Simulation summary

Compound & Symmetry & System & Theory & Remark & Highest zone-center phonon frequency [cm⁻¹] & lab value \\
\hline
Cu$_{3}$Pt$_{2}$Ir & Pmmm & - & HSE12s & without LO-TO splitting & 209 & - \\
La$_{4}$AsP$_{2}$Se & P2/m & - & PBEsol & without LO-TO splitting & 256 & - \\
OsLaSbO$_{6}$ & P312 & - & r²SCAN & without LO-TO splitting & 690 & - \\
Au2InSn & R-3m & - & MACE-MPA-0 (machine-learned potential) & doubtful: it relaxed to a cell whose proportions differ from the given one's by over 8%; without LO-TO splitting & 104 & - \\
NiPt$_{2}$Zr$_{3}$Ge$_{3}$ & P3m1 & - & PBEsol & without LO-TO splitting & 263 & - \\
Sb$_{2}$S$_{2}$Se & Immm & - & PET-OMat-S (machine-learned potential) & without LO-TO splitting & 226 & - \\
AgCo$_{4}$Cu$_{3}$ & Cm & - & PET-OMat-S (machine-learned potential) & without LO-TO splitting & 288 & - \\
ZrCr6Ge6 & P6/mmm & - & PET-OMat-S (machine-learned potential) & without LO-TO splitting & 328 & - \\
Al$_{4}$NiMoRu$_{2}$ & P4mm & - & PET-OMat-S (machine-learned potential) & without LO-TO splitting & 349 & - \\
Cu$_{5}$La & F-43m & - & PBEsol & without LO-TO splitting & 279 & - \\
PdCs$_{2}$H$_{6}$ & Fm-3m & - & PET-MAD-S 1.6 (machine-learned potential) & without LO-TO splitting & 2022 & - \\
Sn$_{2}$Si$_{7}$C & R3m & - & PET-OMat-S (machine-learned potential) & without LO-TO splitting & 707 & - \\
BaSiF & R-3m & - & PET-MAD-S 1.6 (machine-learned potential) & without LO-TO splitting & 360 & - \\
FeCu3 & I4/mmm & - & PBEsol & without LO-TO splitting & 276 & - \\
MgSmPd₄In₂ & R3̄m & - & MACE-MPA-0 (machine-learned potential) & without LO-TO splitting & 244 & - \\
TaCu2 & Immm & - & PBEsol & without LO-TO splitting & 215 & - \\
PuCo3C & Pm-3m & - & LDA & without LO-TO splitting & 520 & - \\
Ti6TaAl5 & P2/m & - & MACE-MPA-0 (machine-learned potential) & without LO-TO splitting & 291 & - \\
NiAu$_{9}$Ta$_{2}$ & P4/mmm & - & PBEsol & without LO-TO splitting & 155 & - \\
CsBe4As3 & P4/mmm & - & PBEsol & without LO-TO splitting & 548 & - \\
C$_{5}$H$_{9}$NO$_{3}$S & P1 & - & r2SCAN+D3(BJ) & without LO-TO splitting & 3502 & highest zone-centre phonon = 3390 cm⁻¹ (FTIR) \\
Bi$_{3}$ScSb$_{2}$S$_{9}$ & P3m1 & - & MACE-MPA-0+D3(BJ) (machine-learned potential) & without LO-TO splitting & 329 & - \\
VRe$_{3}$S$_{4}$Te$_{4}$ & R3m & - & MACE-MPA-0 (machine-learned potential) & without LO-TO splitting & 396 & - \\
Mg$_{3}$LiKO$_{4}$ & Cm & - & MACE-MPA-0+D3(BJ) (machine-learned potential) & without LO-TO splitting & 617 & - \\
Al4BPAs4 & Imm2 & - & GFN1-xTB (tight binding) & without LO-TO splitting & 559 & - \\
WHfAg$_{2}$O$_{6}$ & Fm-3m & - & PET-OMat-S+D3(BJ) (machine-learned potential) & without LO-TO splitting & 928 & - \\
C2H4P4 & Cc & - & r2SCAN+D3(BJ) & without LO-TO splitting & 3112 & - \\
Cu5Si & Amm2 & - & PET-MAD-S 1.6 (machine-learned potential) & without LO-TO splitting & 291 & - \\
MoPtSi & Cmmm & - & HSE06 & without LO-TO splitting & 334 & - \\
InKO$_{2}$ & R-3m & - & LDA & without LO-TO splitting & 524 & - \\
HfScN & P-6m2 & - & PET-MAD-S 1.6 (machine-learned potential) & without LO-TO splitting & 574 & - \\
ordered GaP$_{0.5}$As$_{0.5}$ & P-4m2 & on the lattice of In2PAs & PET-OMAD-S+D3(BJ) (machine-learned potential) & without LO-TO splitting & 271 & - \\